Simulation summary

PET-MAD-S 1.6 (machine-learned potential) run on CsKMg2BiSb in Aem2, #39 (remark: without LO-TO splitting) finished: highest phonon wavenumber at q = 0 (without LO–TO splitting) = 277 cm⁻¹
HSEsol run on Zn5CdB2P2O14 in P1, #1 finished: theoretical E_g (direct) = 4.929 eV
B1WC run on mercuric telluride in F-43m, #216 finished: cell volume per atom = 34 A^3/atom; vs expt.: volume = 33.50 Å³/atom (diffraction)
rev-vdW-DF2 run on Si2C3 in Imm2, #44 finished: cell volume per atom = 10 A^3/atom
hybrid DFT (HSE06) run on Pt7Co in Fm-3m, #225 (remark: doubtful; without LO-TO splitting) finished: highest phonon wavenumber at q = 0 (without LO–TO splitting) = 206 cm⁻¹
optB86b-vdW run on Cd4Ag4Bi3Sb in I4mm, on the lattice of Mg4Ag4Bi3Sb finished: density of electronic states g(E) within roughly 0.4 eV on either side of the Fermi level = 0.334 states/eV per atom
DFT (PBEsol) run on Ti2Co3Ir in R-3m, #166 finished: density of electronic states g(E) within roughly 0.2 eV on either side of the Fermi level = 1.373 states/eV per atom
DFT (r2SCAN) run on CoNiAl2 in Pmma, #51, +2% biaxial strain in the (010) plane finished: longest Co bond length in the first coordination shell = 2.481 angstrom, strain along the (010) plane normal = -1.707 %
DFT (r2SCAN) run on ε-AuSn2 finished: density of electronic states g(E) within roughly 0.4 eV on either side of the Fermi level = 0.334 states/eV per atom
hybrid DFT (HSE06) run on In2ScB2N5 in Cm, #8, on the lattice of In2AlB2N5 finished: theoretical E_g (direct) = 2.704 eV
PET-OMat-S (machine-learned potential) run on niobium diarsenide in C2/m, #12, started as C2 finished: elastic Debye temperature θ_D = 387.6 K
DFT (PBEsol) run on WCoCu in I4mm, #107 (remark: doubtful: two programs disagree under PBEsol) finished: optical constant k at λ = 589 nm = 3.164, optical constant k at λ = 193 nm = 2.293
MS-B86bl run on Li3VSSe3 in R3m, #160 finished: electron band mass = 2.52 mₑ
DFT (PBEsol) run on Sc2RhCoGa4 in Amm2, #38 finished: density of electronic states g(E) within roughly 0.2 eV on either side of the Fermi level = 0.706 states/eV per atom
PET-MAD-S 1.6 (machine-learned potential) run on B5N4P in Imm2, #44 finished: lowest ω_opt(Γ) (< 0 if imaginary) = 324.4 cm⁻¹
hybrid DFT (HSE06) run on scheelite-type yttrium orthovanadate, -4.5% uniaxial strain along [001] finished: average lateral strain = 1.314 %
MACE-MPA-0 (machine-learned potential) run on Sr2UCdO6 in Fm-3m, #225 (remark: without LO-TO splitting) finished: highest phonon wavenumber at q = 0 (without LO–TO splitting) = 758 cm⁻¹
r2SCAN+D3(BJ)-ATM run on C4H8N2O2Se in P-1, #2, -0.5% biaxial strain in the (010) plane (remark: doubtful) finished: electron band mass = 4.04 mₑ
hybrid DFT (HSE06) run on Ag4Cu5Al3 in P3m1, #156 finished: cell volume per atom = 15 A^3/atom
DFT (r2SCAN) run on Cu8Ga in I4/mmm, #139 finished: density of electronic states g(E) within roughly 0.2 eV on either side of the Fermi level = 0.314 states/eV per atom, G_Hill = 49.74 GPa, Young's modulus E in the Hill approximation = 134.9 GPa, C11 = 253.0 GPa, C12 = 79.06 GPa, C13 = 139.5 GPa
DFT (r2SCAN) run on MoCu4 in I4/m, #87 finished: density of electronic states g(E) within roughly 0.2 eV on either side of the Fermi level = 0.786 states/eV per atom
DFT (r2SCAN) run on Hg4Se3Te in R3m, #160, -1% biaxial strain in the (0001) plane finished: strain along the (0001) plane normal = 0.887 %
PET-OMAD-S (machine-learned potential) run on NaCu2AsSe4 in P-42m, #111 finished: E_f = -0.2 eV per atom
DFT (LDA) run on ScGe3O6H3 in R3m, #160 finished: theoretical E_g (direct) = 2.278 eV
DFT (PBEsol) run on tetragonal magnesium fluoride, -3% biaxial strain in the (001) plane (remark: without LO-TO splitting) finished: highest phonon wavenumber at q = 0 (without LO–TO splitting) = 549 cm⁻¹; vs expt.: unstrained MgF2 (rutile, P42/mnm): highest zone-centre phonon = 511.2 cm⁻¹ (single crystal, 300 K, Raman spectroscopy)
r2SCAN+D3(BJ) run on Ta2SiSeTe in P3m1, #156 finished: E_f = -0.5 eV per atom
HSE06+D3(BJ) run on ZrNb2WSe8 in Pmm2, #25, on the lattice of VNb2WSe8 finished: theoretical band-gap energy = 0.0 eV
SG4 run on CdInAsTe in R3m (remark: without LO-TO splitting) finished: highest phonon wavenumber at q = 0 (without LO–TO splitting) = 204 cm⁻¹
WC run on Mn3Co4Ga in P4/mmm, #123 finished: net magnetization = 1.5 μ_B/atom
DFT (PBEsol) run on PtCoO2 delafossite, -1.5% uniaxial strain along [0001] (remark: without LO-TO splitting) finished: highest phonon wavenumber at q = 0 (without LO–TO splitting) = 744 cm⁻¹; vs expt.: unstrained PtCoO2 (delafossite, R-3m): highest zone-centre phonon = 728 cm⁻¹ (A1g, highest of Raman-active modes only, Raman scattering)
DFT (PBEsol) run on Ti4CN3 in Cmmm, #65 finished: cell volume per atom = 9 A^3/atom
HSE06+D3(BJ) run on WMo2TiSe8 in P3m1 finished: cell volume per atom = 19 A^3/atom